| crystal | space group | system | experiment | method | remark | result |
|---|---|---|---|---|---|---|
| hafnium zirconium selenide HfZr$_2$Se$_6$ | Immm | - | - | PBEsol | doubtful | density of states within about 0.2 eV of the Fermi energy 0.394 states/eV per atom |
| beta-iron monoboride | - | magnetic ordering: ferromagnetic | FeB (Pnma): ordered moment = 1.1 μB (for Fe, 4 K, magnetisation) | PBE | - | density of states within about 0.2 eV of the Fermi energy 0.793 states/eV per atom; near-E$_F$ spin polarization -70.88 %; maximum local spin moment 1.245 μB |
| ordered Zr$_{0.5}$Ti$_{0.5}$PdSi$_2$ | Pm | +1% isotropic strain within the (100) plane | - | vdW-DF-C09 | - | density of states within about 0.2 eV of the Fermi energy 0.307 states/eV per atom |
| SiGa | I$\bar{4}$m2 | using the SiSn cell parameters | - | AM05 | - | density of states within about 0.2 eV of the Fermi energy 0.555 states/eV per atom; avg. Fermi velocity v$_F$ 9.667 10⁵ m/s |
| WMo5 | P2/m | -1.5% uniaxial strain along [100] | - | PBE | - | density of states within about 0.2 eV of the Fermi energy 0.587 states/eV per atom |
| iron nickel boride FeNiB$_2$ | Amm2 | -1% isotropic strain within the (001) plane | - | PW91 | - | density of states within about 0.2 eV of the Fermi energy 0.427 states/eV per atom; avg. Fermi velocity v$_F$ 3.208 10⁵ m/s; near-E$_F$ spin polarization 7.55 %; maximum local spin moment 0.988 μB |
| Pb$_2$NCl | R$\bar{3}$m | under 2 GPa | - | PBEsol | - | density of states within about 0.2 eV of the Fermi energy 0.128 states/eV per atom |
| lutetium ruthenium silicide LuRu$_2$Si$_2$ | I4/mmm | using the LaRu$_2$Si$_2$ cell parameters | - | r2SCAN | - | density of states within about 0.2 eV of the Fermi energy 0.475 states/eV per atom |
| WZrS$_3$Se | P3m1 | under 2 GPa | - | GFN1-xTB (tight binding) | doubtful: it relaxed to a cell whose proportions differ from the given one's by over 8% | density of states within about 0.2 eV of the Fermi energy 0.453 states/eV per atom |
| ordered W$_{0.8}$Mo$_{0.2}$C | Cm | under 5 GPa | - | r2SCAN | - | density of states within about 0.2 eV of the Fermi energy 0.146 states/eV per atom |
| strontium titanium manganese oxide Sr$_2$TiMnO$_6$ | P4/mmm | uniaxial [100] strain of +2% | - | LDA | not the ground state; doubtful | density of states within about 0.2 eV of the Fermi energy 0.127 states/eV per atom; near-E$_F$ spin polarization 90.53 % |
| Li4NiPdAs4 | C2/m | +1% biaxial strain in the (001) plane, other dimensions held | - | PBE | - | density of states within about 0.2 eV of the Fermi energy 0.195 states/eV per atom |
| Cu3Au-type PtNi$_3$ | - | under 4 GPa | - | PBEsol | - | density of states within about 0.2 eV of the Fermi energy 1.627 states/eV per atom; avg. Fermi velocity v$_F$ 2.557 10⁵ m/s; near-E$_F$ spin polarization -65.50 %; maximum local spin moment 0.748 μB |
| intermetallic Ni$_3$Au$_2$Cd$_3$ | Pmmm | strained +3.38% in shear between [100] and [001] | - | PBE | - | density of states within about 0.2 eV of the Fermi energy 0.424 states/eV per atom; energy difference ΔE with respect to the unstrained lattice 3.646 meV per atom; shear stress component 2.131 GPa |
| intermetallic Cu$_3$Au$_5$ | I4/mmm | - | - | r2SCAN | - | density of states within about 0.2 eV of the Fermi energy 0.282 states/eV per atom |
| InTi2S4I | P4/mmm | - | - | LDA | - | density of states within about 0.2 eV of the Fermi energy 0.749 states/eV per atom |
| iron (Fe) | Fm$\bar{3}$m | - | - | revPBE | doubtful | density of states within about 0.2 eV of the Fermi energy 1.608 states/eV per atom; avg. Fermi velocity v$_F$ 3.761 10⁵ m/s |
| Hf2Si2PI | P4mm | - | - | WC | doubtful | density of states within about 0.2 eV of the Fermi energy 0.196 states/eV per atom |
| WAsI | P$\bar{6}$m2 | under 2 GPa | - | PBE+D3(BJ) | - | density of states within about 0.2 eV of the Fermi energy 0.715 states/eV per atom |
| magnesium copper oxide Mg$_2$CuO$_3$ | Immm | - | - | RPBE+D3 | - | density of states within about 0.2 eV of the Fermi energy 0.472 states/eV per atom; near-E$_F$ spin polarization -78.61 %; maximum local spin moment 0.593 μB |
| NaS | Pm-3m | - | - | PBE | - | density of states within about 0.2 eV of the Fermi energy 0.891 states/eV per atom; avg. Fermi velocity v$_F$ 4.994 10⁵ m/s |
| intermetallic MnSnBi | Fmmm | -0.75% isotropic strain within the (010) plane | - | WC | - | density of states within about 0.2 eV of the Fermi energy 0.618 states/eV per atom; near-E$_F$ spin polarization -17.68 %; maximum local spin moment 3.188 μB |
| ruthenium palladium nickel silicide RuPd$_2$NiSi$_4$ | Pm | [100] axis strained by +2.4%, remaining dimensions unchanged | - | LDA (VWN) | - | density of states within about 0.2 eV of the Fermi energy 0.251 states/eV per atom |
| PtCoNi2 | R3m | on the lattice of PtPdNi2 | - | PBE | - | density of states within about 0.2 eV of the Fermi energy 1.464 states/eV per atom; avg. Fermi velocity v$_F$ 2.637 10⁵ m/s; near-E$_F$ spin polarization -73.98 %; maximum local spin moment 1.903 μB; direction-averaged ω$_p$ 5.828 eV; ħω_p,ab 6.277 eV |
| intermetallic IrPt$_3$ | P4/mmm | - | - | rev-vdW-DF2 | - | density of states within about 0.2 eV of the Fermi energy 1.655 states/eV per atom |
| MoPt2-type CrNi$_2$ | - | - | - | PBE | - | density of states within about 0.2 eV of the Fermi energy 0.937 states/eV per atom; avg. Fermi velocity v$_F$ 2.831 10⁵ m/s |
| intermetallic Nb$_6$CoCu | Pm$\bar{3}$ | [001] axis strained by +1.6%, remaining dimensions unchanged | - | PBEsol | - | density of states within about 0.2 eV of the Fermi energy 0.962 states/eV per atom; energy difference ΔE with respect to the unstrained lattice 4.386 meV per atom; σ (uniaxial, tension positive) 5.717 GPa |
| Cd$_3$In$_2$Ge$_3$C$_2$ | P$\bar{6}$m2 | under 3 GPa | - | PBEsol | - | density of states within about 0.2 eV of the Fermi energy 0.333 states/eV per atom |
| intermetallic Ti$_4$Co$_5$Ni | P4/mmm | [100] axis strained by +2.4%, remaining dimensions unchanged | - | PBE | doubtful: the run may have ended in a false, metastable or unconverged electronic or spin state | density of states within about 0.2 eV of the Fermi energy 1.286 states/eV per atom; near-E$_F$ spin polarization -25.00 %; maximum local spin moment 0.758 μB; energy difference ΔE with respect to the unstrained lattice 11.29 meV per atom; σ (uniaxial, tension positive) 5.006 GPa |
| PbWS2Se2 | P2/m | +1.6% uniaxial strain along [001], other dimensions held | - | LDA | doubtful | density of states within about 0.2 eV of the Fermi energy 0.363 states/eV per atom |
| NiAg2Cu4 | I4mm | - | - | vdW-DF-C09 | - | density of states within about 0.2 eV of the Fermi energy 0.339 states/eV per atom |
| lanthanum indium germanide LaInGe | P$\bar{6}$m2 | - | - | PBEsol | - | density of states within about 0.2 eV of the Fermi energy 0.230 states/eV per atom; avg. Fermi velocity v$_F$ 5.392 10⁵ m/s |